First-principles data

With revTPSS, we obtain for 3C-AlN a volume of 10.5 Å3/atom. As measured, AlN (P63mc) has a volume of 10.43 Å³/atom (diffraction).